Calculated properties

intermetallic RuNi [#123] was studied in LDA, where its density of states N(E) averaged over approximately E_F ± 0.2 eV equals 1.356 states/eV per atom and its mean Fermi velocity ⟨v_F⟩ equals 3.763 10⁵ m/s.

Within r2SCAN, Nb2Mo3 [C2/m] (-1% uniaxial strain along [100]) is found to have a density of states N(E) averaged over approximately E_F ± 0.2 eV of 0.521 states/eV per atom, an E(ε) − E(0) of 1.037 meV per atom and a uniaxial stress σ (positive in tension) of -2.067 GPa.

Within PBEsol, HfAl [P-6m2] (+2% uniaxial strain along [1-100], other dimensions held) is found to have a density of states N(E) averaged over approximately E_F ± 0.2 eV of 1.103 states/eV per atom, a mean Fermi velocity ⟨v_F⟩ of 3.732 10⁵ m/s, an E(ε) − E(0) of 2.853 meV per atom and a uniaxial stress σ (positive in tension) of 2.577 GPa.

Within r2SCAN+rVV10, NbWSSe3 [P3m1] (+2% biaxial strain in the (0001) plane, other dimensions held) is found to have a density of states N(E) averaged over approximately E_F ± 0.2 eV of 0.491 states/eV per atom.

hafnium ruthenium nickel silicide (HfRuNiSi2) [#119] was studied in LDA, where its density of states N(E) averaged over approximately E_F ± 0.2 eV equals 0.481 states/eV per atom.

FeO (iron(II) oxide) [#225] was studied in PBEsol, where its density of states N(E) averaged over approximately E_F ± 0.2 eV equals 0.643 states/eV per atom, its mean Fermi velocity ⟨v_F⟩ equals 3.086 10⁵ m/s, its spin polarisation of the electronic states near the Fermi level equals -93.00 % and its maximum local spin moment equals 3.604 μ_B. When FeO (Fm-3m) is measured, the ordered moment is 4.03 μB (for Fe, for the composition Fe₀.₉₉O, at 8 K, by neutron diffraction, on a powder).

Within r2SCAN, VS2 (vanadium disulfide) [#164] is found to have a density of states N(E) averaged over approximately E_F ± 0.2 eV of 0.676 states/eV per atom and a mean Fermi velocity ⟨v_F⟩ of 3.417 10⁵ m/s.

Within PBEsol, NbWIr6 [P-6m2] (+2% uniaxial strain along [0001], other dimensions held) is found to have a density of states N(E) averaged over approximately E_F ± 0.2 eV of 0.473 states/eV per atom, an E(ε) − E(0) of 11.89 meV per atom and a uniaxial stress σ (positive in tension) of 13.32 GPa.

Hf2SSe2Te [#156] (sheared by +2.25% between the [11-20] and [0001] axes) was studied in PBE+D3(BJ) (remark: doubtful), where its density of states N(E) averaged over approximately E_F ± 0.2 eV equals 0.196 states/eV per atom.

molybdenum rhenium selenide (MoReSe4) [#187] was studied in rev-vdW-DF2, where its density of states N(E) averaged over approximately E_F ± 0.2 eV equals 0.592 states/eV per atom, its spin polarisation of the electronic states near the Fermi level equals 9.58 % and its maximum local spin moment equals 0.282 μ_B.

Within PBEsol, B2 FeCo is found to have a density of states N(E) averaged over approximately E_F ± 0.2 eV of 0.697 states/eV per atom, a mean Fermi velocity ⟨v_F⟩ of 3.932 10⁵ m/s, a spin polarisation of the electronic states near the Fermi level of -54.28 % and a maximum local spin moment of 2.812 μ_B. Measurements on FeCo (Pm-3m) find an ordered moment of 2.9 μB (for Fe).

CdHgAsF [#187] was studied in PBE+D3(BJ), where its density of states N(E) averaged over approximately E_F ± 0.2 eV equals 0.154 states/eV per atom and its mean Fermi velocity ⟨v_F⟩ equals 5.967 10⁵ m/s.

Al2B2N3Sb [#156] (pressure: 10 GPa) was studied in PBEsol, where its density of states N(E) averaged over approximately E_F ± 0.2 eV equals 0.167 states/eV per atom.

Ti2CGe MAX phase (uniaxially strained by +3% along [0001]) was studied in LDA (remark: doubtful), where its density of states N(E) averaged over approximately E_F ± 0.2 eV equals 0.413 states/eV per atom.

Within AM05, Nb (niobium) is found to have a density of states N(E) averaged over approximately E_F ± 0.2 eV of 1.462 states/eV per atom and a mean Fermi velocity ⟨v_F⟩ of 5.797 10⁵ m/s.

cubic europium titanate (+2.4% (110) biaxial strain) was studied in rSCAN (remark: doubtful), where its density of states N(E) averaged over approximately E_F ± 0.2 eV equals 0.665 states/eV per atom and its spin polarisation of the electronic states near the Fermi level equals 73.26 %.

A15 V3Sn was studied in LDA, where its density of states N(E) averaged over approximately E_F ± 0.2 eV equals 1.528 states/eV per atom.

Al2NP [#115] was studied in PBEsol+D3 (remark: doubtful), where its density of states N(E) averaged over approximately E_F ± 0.2 eV equals 0.107 states/eV per atom.

Within r2SCAN, tantalum tungsten oxide (TaWO4) [#65] is found to have a density of states N(E) averaged over approximately E_F ± 0.2 eV of 0.479 states/eV per atom.

Within PBE, In3AlN2Sb2 [#35] (pressure: 2 GPa) is found to have a density of states N(E) averaged over approximately E_F ± 0.2 eV of 0.270 states/eV per atom.

GeGa [#119] was studied in PBE, where its density of states N(E) averaged over approximately E_F ± 0.2 eV equals 0.472 states/eV per atom and its mean Fermi velocity ⟨v_F⟩ equals 10.78 10⁵ m/s.

Within LDA, intermetallic Cu2NiSn [#63] (biaxially strained by +1% in the (001) plane, cell otherwise fixed) is found to have a density of states N(E) averaged over approximately E_F ± 0.2 eV of 0.435 states/eV per atom, an E(ε) − E(0) of 2.515 meV per atom and an avg. in-plane stress (+ = tension) of 3.260 GPa.

vanadium platinum sulfide (VPtS4) [#10] (in the VPtSe4 lattice) was studied in PBE+D3(BJ), where its density of states N(E) averaged over approximately E_F ± 0.2 eV equals 0.469 states/eV per atom, its spin polarisation of the electronic states near the Fermi level equals 70.62 % and its maximum local spin moment equals 1.222 μ_B.

Within PBEsol, intermetallic TaPt3 [#221] is found to have a density of states N(E) averaged over approximately E_F ± 0.2 eV of 1.259 states/eV per atom, a mean Fermi velocity ⟨v_F⟩ of 2.567 10⁵ m/s, a polycrystalline shear modulus in the Voigt-Reuss-Hill approximation of 81.67 GPa, a Young's modulus E in the Hill approximation of 224.1 GPa, a c11 of 404.4 GPa and a c12 of 236.1 GPa.